Computed values

compound	symmetry	system	measured	method	remark	result
ordered RbBr0.75I0.25	#65	-	-	HSE	-	calculated energy band gap 4.94 eV
CsCoS2	Immm	-1.2% uniaxial strain along [001]	-	HSE	doubtful	calculated energy band gap 1.02 eV
Co4WTa	#65	in the unit cell of TaWMo4	-	GGA-PBEsol	-	net magnetic moment μ 0.41 μ_B/atom
K5AuO2S	P4/mmm	-	-	GGA-PBEsol	-	lowest zone-centre optic mode frequency (negative when imaginary) 48.96 cm^-1; ⟨ε∞⟩ 3.140; zero-frequency electronic refractive index (directional average) 1.772
ordered LaLuS2Te0.5Se0.5	#5	-	-	PET-OMAD-S (machine-learned potential)	-	highest zone-center phonon frequency of the computed cell 298.1 cm^-1
half-Heusler lithium zinc arsenide	-	-	-	GGA-PBEsol	-	atomic volume 17.0 Å^3/atom
magnesium boron nitride	#123	-	Mg3BN3 (P63/mmc): volume = 12.46 Å³/atom (diffraction)	DFT-LDA	-	atomic volume 10.5 Å^3/atom
ordered Ba0.5Sr0.5Cl2	#166	-	-	r²SCAN	-	a 5.077 angstrom; c-axis length 24.77 angstrom; mass density 3.304 g/cm3; mean NN distance 3.052 angstrom; mean separation ⟨d⟩ between chlorine and its 4 closest neighbors 3.106 angstrom
Zn4CaS4Se	#160	-	-	vdW-DF-cx	-	atomic volume 22.5 Å^3/atom
Ge2Sn7C	#160	-	-	HSEsol	-	calculated energy band gap 0.00 eV
ordered Hg0.25Zn0.75S0.75Se0.25	#156	-	-	optB88-vdW+U	-	conduction-band effective mass 0.13 m_0
Ag2PbS2	#164	-	-	GGA-PBEsol	without LO-TO splitting	highest phonon wavenumber at q = 0 (without LO–TO splitting) 249 cm^-1